Computed values

crystal; space group; case; expt.; theory; remark; result
Ag2CdP2S6; No. 15; -; band gap = 2.49 eV (298 K, diffuse reflectance); r2SCAN+rVV10; -; theoretical smallest valence-to-conduction band separation at the same k-point 2.25 eV
Sr7GeN6; Pbcn; interstitial N; -; r2SCAN with HSE06 band edges; further charges may be stable; "no. of unpaired e⁻ (charge +3) 0.00; no. of unpaired e⁻ (charge +1) 2; no. of unpaired e⁻ (charge 0) 1"
LiMg4Os2H13; No. 194; antisite Mg on the Li sublattice (Mg_Li); -; r2SCAN with HSE06 band edges; further charges may be stable; "no. of unpaired e⁻ (charge +1) 0.00; no. of unpaired e⁻ (charge 0) 1"
La4Si2O7Se3; No. 141; F at the O position (F_O), site 32i at 0.12 0.11 0.04; -; hybrid DFT (HSE06); -; "charge-state transition level (−/+) referenced to the VBM 2.65 eV; charge-state transition level (−/+) under the CBM 0.68 eV"
Ag2O3; Fdd2; (111) surface, ending in O over AgO and, on the other side, ending in O over Ag; -; DFT (r2SCAN); -; "mean specific surface energy 0.85 J m-2; filled surface-state position with respect to the VB maximum 0.18 eV; lowest empty surface level below the bottom of the conduction band 0.31 eV; mean tensile surface stress averaged over in-plane directions -0.1 N/m"
BaAu; Pnma; neutral Au vacancy, Au-rich; -; DFT (r2SCAN); -; ΔEf without atomic relaxation 1.61 eV
NiAs-type RhBi; No. 194; -; band gap = 0 eV (B8_1, a metal, no gap); DFT (r2SCAN); -; theoretical band gap with SOC 0.00 eV
Ga4Sb3As; No. 121; self-localized electron; -; r2SCAN+rVV10; no self-trapped carrier was found; polaron stabilization energy 0.00 eV
CaGa2P2; No. 194; Ge at the P position (Ge_P), in the growth that favours it most; -; r2SCAN with HSE06 band edges; -; energy of defect formation with the Fermi level at the gap centre -0.14 eV
InAlSb2; P-4m2; Cr on In's site; -; r2SCAN+rVV10 with HSE06 band edges; -; "charge-state transition level (−/0) referenced to the VBM 0.53 eV; charge-state transition level (−/0) under the CBM 0.73 eV; charge-state transition level (2−/−) referenced to the VBM 1.17 eV; charge-state transition level (2−/−) under the CBM 0.09 eV"
La(CO3)F; P-62m; Ca on La's site; -; r2SCAN with HSE06 band edges; "further charges may be stable; The perfect crystal gains by a distortion that a defect or a carrier set off in another calculation, so it is probably unstable at 0 K, and these numbers are for the undistorted form"; "0–0 transition energy for electron capture starting from charge state 0 5.35 eV; reorganization energy for electron capture by the q = 0 defect 1.35 eV; mean energy of the phonons coupled to electron capture by a center of charge 0 85 meV; classical barrier for nonradiative electron capture in the 0 charge state 2.94 eV; luminescence band maximum for radiative capture of an electron by the defect with charge 0 3.99 eV; emission bandwidth at 300 K for electron capture by a center of charge 0 0.83 eV"
Zr0.75Ce0.25O2; No. 14; randomly mixed alloy; -; hybrid DFT (HSE06); -; theoretical bandgap 3.74 eV